crystal; symmetry; system; functional; remark; calculated smallest direct gap [eV]; observed
LaSe₂; C2/m, monoclinic; -; HSE12; -; 2.838; -
InAlS₃; Cmc2₁, orthorhombic; -; r2SCAN+D3(BJ); -; 2.615; -
ordered Ga₀.₅Al₀.₅N; P3m1, trigonal; keeping the InAlN₂ lattice; LDA; -; 1.926; -
Ba₃MgO₄; Pmmm, orthorhombic; -; HSE06; -; 3.043; -
Cu₂SiS₃; Cmc2₁, orthorhombic; (010) biaxial strain, ε_∥ = +2.25%, ε_⊥ = 0; HSE06; -; 2.536; unstrained Cu2SiS3 (Cc): band gap = 2.56 eV (powder)
LaYCu₂O₄; P3̄m1, trigonal; -; PBEsol; -; 2.524; -
MgZn₂SSe₂; I4̄m2, tetragonal; +2% biaxial strain parallel to (100); PBEsol+D3(BJ); -; 1.555; -
ScGaN2; P-3m1; on the lattice of ScAlN2; GW (G₀W₀@HSE06); -; 2.147; -
AuCuBr6; R-3; -; r2SCAN; doubtful: the gap is so narrow that the bands may be crossed or inverted; 0.080; -
hexagonal ZnTe; P6₃mc, hexagonal; sheared by +3.38% between the [11̄00] and [112̄0] axes; BLYP; -; 0.898; ZnTe (P63mc): band gap = 2.3 eV (nanostructure, micro-photoluminescence of single nanowires at room temperature)
Sr₂TaNbF₁₄; Pm, monoclinic; +0.75% biaxial strain parallel to (001); PBEsol; -; 4.971; -
SrScCuTe3; Cmcm; on the lattice of BaScCuTe3; HSE06; -; 1.268; -
LiHgBr₃; C2/m, monoclinic; (001) biaxial strain, ε_∥ = +1%, ε_⊥ = 0; sX-LDA; -; 2.731; -
chalcopyrite AgGaSe2; I-42d; -; r2SCAN; -; 0.840; band gap = 1.8 eV (powder, optical band gap)
SnSe₂O₆; P2₁/c, monoclinic; +1.2% biaxial strain parallel to (100); r2SCANh; -; 5.091; -
ZrO₂; C2/m, monoclinic; -; r2SCANh; -; 6.085; ZrO2 (monoclinic, P21/c): smallest direct gap = 5.3 eV (electron energy loss spectroscopy)